First-principles data

1. Pd3Fe2Mn (space group P2/m), on the lattice of MnFe2Ni3: DFT (PBE) net magnetization 1.56 Bohr magnetons per atom
2. FeInHg4O7 (space group P6_3/mmc): DFT (r2SCAN) net magnetization 0.37 Bohr magnetons per atom
3. Ge2VSbSe5 (space group P3m1): DFT-LDA net magnetization 0.22 Bohr magnetons per atom
4. MnP-type FeP (space group Pnma), +3% biaxial strain in the (001) plane: DFT (PBEsol) net magnetization 0.00 Bohr magnetons per atom
5. FeMnSr2O6 (space group P4/mmm): DFT (PBE) net magnetization 0.66 Bohr magnetons per atom
6. VAsBr, 2D form: DFT (PBEsol) net magnetization 0.33 Bohr magnetons per atom
7. ReSeTe (space group P-6m2): DFT (PBE) net magnetization 0.10 Bohr magnetons per atom
8. GaCoCr2 (space group Fm-3m), at 6 GPa: DFT (PBE) net magnetization 1.45 Bohr magnetons per atom
9. CrSc2CsF10 (space group Pmma): PBE+U net magnetization 0.00 Bohr magnetons per atom
10. MnMg4N4 (space group P-43m): DFT (r2SCAN) (remark: doubtful) net magnetization 0.33 Bohr magnetons per atom
11. Fe3Ni4 (space group C2/m), -3% biaxial strain in the (100) plane, other dimensions held: DFT (PBE) net magnetization 1.45 Bohr magnetons per atom
12. K2SrNiN6O12 (space group Fm-3), at 4.5 GPa: DFT (PBEsol) net magnetization 0.09 Bohr magnetons per atom
13. spinel Cr2ZnS4: optB88-vdW net magnetization 0.86 Bohr magnetons per atom; vs experiment: saturation moment per atom 0.8571 μB (single crystal, in a saturating field, 1.5 K, pulsed-field magnetisation)
14. CrFeCoCu (space group F-43m): DFT (r2SCAN) net magnetization 1.87 Bohr magnetons per atom
15. ReMoTe4 (space group P-6m2): DFT (PBE) net magnetization 0.13 Bohr magnetons per atom
16. Fe6ScGe6 (space group P6/mmm): DFT (PBE) net magnetization 0.00 Bohr magnetons per atom
17. VCdO3 (space group Cmmm): B3LYP net magnetization 0.20 Bohr magnetons per atom; vs experiment: VCdO3 (Pnma): net moment 0.2 μB/atom (roughly, at 2 K, by SQUID magnetometry, on a polycrystal)
18. FePtPdNi (space group Pmmm), +2% uniaxial strain along [010], other dimensions held: DFT (PBEsol) net magnetization 1.17 Bohr magnetons per atom
19. MnSi (space group F-43m): SCAN net magnetization 1.50 Bohr magnetons per atom; vs experiment: MnSi (P213): saturation moment per atom 0.2 μB (magnetization measurement)
20. ScBiMn2O6 (space group R3): PBE0 net magnetization 0.80 Bohr magnetons per atom
21. AgP2VSe6 (space group C2): DFT-LDA net magnetization 0.20 Bohr magnetons per atom; vs experiment: saturation moment per atom 0.15 μB (isothermal magnetization)
22. CoLi2Cl4 (space group Cmmm), +1% uniaxial strain along [010]: r2SCANh net magnetization 0.43 Bohr magnetons per atom; vs experiment: unstrained CoLi2Cl4 (Cmmm): saturation moment per atom 0.34 μB (powder, in a saturating field, 2.5 K, SQUID magnetisation at 70 kOe)
23. Pt4Fe3Mn (space group I4/mmm): WC (remark: not the ground state) net magnetization 1.75 Bohr magnetons per atom
24. FeCrSe2 (space group P-4m2): DFT-LDA net magnetization 0.61 Bohr magnetons per atom